| Compound | Symmetry | System | Theory | Result | experiment |
|---|---|---|---|---|---|
| tetragonal Cs3NbO8 | I-42m | - | revTPSS | volume 19.6 Å³/atom | - |
| alpha-NaS | P-62m | - | GGA-PBE | computed band gap 0.82 eV | - |
| hexagonal BaTaS3 | P63/mmc | - | GGA-PBEsol | average DOS within approximately ±0.2 eV of the Fermi level 0.288 states/eV per atom | - |
| trigonal ordered GaSe0.75S0.25 | P3m1 | +1% uniaxial strain along [1-100] | PBE+D3(BJ) | lattice parameter a 3.763 Å; cell parameter along the c axis 15.71 Å; mass density 4.750 g/cm3; ⟨dNN⟩ 2.445 Å; shortest center-to-vertex distance in the Ga coordination polyhedron 2.395 Å; longest center-to-vertex distance in the Ga coordination polyhedron 2.480 Å | - |
| monoclinic KY2AgO4 | C2/m | -1.6% biaxial strain in the (010) plane | PET-MAD-S 1.6 (machine-learned potential) | volume 14.8 Å³/atom | - |
| trigonal CuCd2ZnO4 | P3m1 | - | r²SCAN | average DOS within approximately ±0.2 eV of the Fermi level 0.334 states/eV per atom; spin polarisation in the vicinity of the Fermi level -85.36 %; largest local magnetic moment (spin contribution) 0.561 μB | - |
| orthorhombic VWO5 | Pmn21 | no spin | r²SCAN | average DOS within approximately ±0.4 eV of the Fermi level 0.340 states/eV per atom | - |
| B3 AlAs | - | - | GFN1-xTB (tight binding) | volume 21.7 Å³/atom | volume = 22.67 Å³/atom (diffraction) |